{"compound": "cubic NaAg3TiSe4", "space_group": "P-43m, cubic", "method": "GW (G0W0 from HSE06)", "theoretical Eg^dir [eV]": 3.095}
{"compound": "Mg5S3Se2", "space_group": "Cm", "system": "+2.4% biaxial strain in the (001) plane", "method": "DD-PBE0", "theoretical Eg^dir [eV]": 4.514}
{"compound": "chalcopyrite-type ZnGeP2", "experimental value": "smallest direct gap 2.39 eV (300 K, reflectance spectra)", "method": "PBE0", "theoretical Eg^dir [eV]": 2.706}
{"compound": "Li2InI3", "space_group": "P-4m2", "system": "at 4 GPa", "method": "DD-RSH-CAM+SOC", "theoretical Eg^dir [eV]": 3.893}
{"compound": "cubic LiScAuAl", "space_group": "F-43m, cubic", "method": "rev-vdW-DF2", "theoretical Eg^dir [eV]": 1.177}
{"compound": "orthorhombic perovskite LaScO3", "system": "+2.4% strain along the [010] axis, no transverse cell relaxation", "experimental value": "unstrained LaScO3 (Pnma): band gap 6.0 eV (onset of optical conductivity)", "method": "GW (G0W0 from r2SCAN)", "theoretical Eg^dir [eV]": 6.548}
{"compound": "monoclinic SnPbS2", "space_group": "Pm, monoclinic", "method": "r2SCAN0+SOC", "remark": "doubtful: the cells may differ in a second way, such as a distortion that only some of them made, so their differences needn't come from the stated change", "theoretical Eg^dir [eV]": 1.800}
{"compound": "monoclinic ordered Sc0.6In0.4N", "space_group": "C2/m, monoclinic", "method": "HISS", "theoretical Eg^dir [eV]": 3.240}
{"compound": "orthorhombic CdHgZnS3", "space_group": "Pmm2, orthorhombic", "method": "PBEsol0", "theoretical Eg^dir [eV]": 2.161}
{"compound": "ScBN2", "space_group": "R3m", "method": "PBEsol", "theoretical Eg^dir [eV]": 2.083}
{"compound": "orthorhombic ordered Sc0.75Ga0.25N", "space_group": "Cmmm, orthorhombic", "system": "(010) biaxial strain, ε = -1%", "method": "N12-SX", "theoretical Eg^dir [eV]": 1.567}
{"compound": "zinc-blende Si0.5Ge0.5", "system": "(111) biaxial strain, ε = +1.2%", "method": "PBEsol", "theoretical Eg^dir [eV]": 1.317}
{"compound": "monoclinic PbHgTeSe", "space_group": "Cm, monoclinic", "method": "HSE06", "theoretical Eg^dir [eV]": 1.575, "hole eff. mass (directional harmonic avg.) [m0]": 0.429}
{"compound": "monoclinic Cs2MoO2S2", "space_group": "C2/c, monoclinic", "system": "(001) biaxial strain, ε = -1.2%", "method": "vdW-DF", "theoretical Eg^dir [eV]": 2.275}
{"compound": "tetragonal In2AlAs2Sb", "space_group": "I-4m2, tetragonal", "system": "under 1.5 GPa pressure", "method": "mBEEF", "theoretical Eg^dir [eV]": 0.520}
{"compound": "cubic Ar", "space_group": "Pm-3n, cubic", "system": "under 3 GPa pressure", "experimental value": "Ar (fcc, Fm-3m) at ambient pressure: band gap 14.2 eV", "method": "HSE06+D3", "theoretical Eg^dir [eV]": 10.29}
{"compound": "GaAl4AsSb4", "space_group": "R3m", "system": "-3% biaxial strain in the (0001) plane", "method": "HISS", "theoretical Eg^dir [eV]": 0.904, "E_strained − E_unstrained [meV per atom]": 22.50, "mean in-plane normal stress in the tension-positive convention [GPa]": -4.529}
{"compound": "Rb2InSbTe4", "space_group": "P2/m", "method": "DSH", "theoretical Eg^dir [eV]": 1.633}
{"compound": "orthorhombic Ga2AlNP2", "space_group": "Imm2, orthorhombic", "system": "under 8 GPa pressure", "method": "r2SCANh", "theoretical Eg^dir [eV]": 1.353}
{"compound": "tetragonal Pb4CdS3Se2", "space_group": "I4mm, tetragonal", "method": "PBEsol", "remark": "doubtful: the gap is so narrow that the bands may be crossed or inverted", "theoretical Eg^dir [eV]": 0.383}
{"compound": "Bi2In2STe5", "space_group": "R3m", "method": "HSE06", "theoretical Eg^dir [eV]": 1.118, "hole eff. mass (directional harmonic avg.) [m0]": 0.442}
{"compound": "Cd3HgSe4", "space_group": "P3m1", "method": "RS-DDH", "theoretical Eg^dir [eV]": 0.907}
{"compound": "rhombohedral Zr3S2Se4", "space_group": "R3, rhombohedral", "system": "under 0.5 GPa pressure", "method": "B1WC", "theoretical Eg^dir [eV]": 1.917}
{"compound": "RbKTe", "space_group": "P4/nmm", "method": "GW (G0W0 from r2SCAN)", "theoretical Eg^dir [eV]": 3.498}